compound & space group & method & V/N [Å3/atom] & observed \\
\hline
Heusler AlHfPd2 & Fm-3m & r2SCAN+D4 & 16.2 & - \\
GeTe4Zr & Cmc2_1 & DFT (PBE) & 32.2 & volume = 29.04 Å³/atom (150 K, diffraction) \\